Simulation summary

formula; space group; system; experiment; theory; volume per atom [Å³/atom]
AgAuS; P2₁/m; -; -; r2SCAN+rVV10; 22
AuIn2Pd2Sb; R-3m; -; -; LDA; 19
AsCu₃S₄; P4̄3m; +1.6% biaxial strain parallel to (001); unstrained AsCu3S4 (Pmn21): volume 18.37 Å³/atom (diffraction); r2SCAN; 18
Co₂Cu₂NiPt; P4/mmm; -0.5% biaxial strain parallel to (001); -; r2SCAN; 12
Ba₃Hf₂O₉Zr; P3̄m1; -; -; PBEsol; 14
GeI₂Sr₄Te; P2/m; uniaxial strain ∥ [100]: +1.5%; -; PET-OMAD-S (machine-learned potential); 37
MgO₅Sn₂Zn₂; R3m; -; -; PBEsol; 14
NiPtF6; R-3; -; volume 12.00 Å³/atom (diffraction); HSE06; 13
CoLaSn₅; P4/mmm; -; -; LDA; 23
Au₄Si; I4̄2m; -; -; r2SCAN+D3(BJ); 18
ordered Cs₀.₂₅Rb₀.₇₅MgBi; I4mm; -; -; PBEsol; 36
BGa₂N₂Sb; Cm; -; -; PET-OMat-S (machine-learned potential); 16
BaCu₂MgP₂; P3̄m1; -; -; PBEsol; 18
manganese monosilicide (MnSi); Pm3̄m; -; MnSi (P213): volume 11.82 Å³/atom (diffraction); optB88-vdW; 11
AlCaGa₃; I4mm; 2 GPa; -; r2SCAN+D4; 19
H₂K₂STe; Cm; -; -; r2SCAN; 25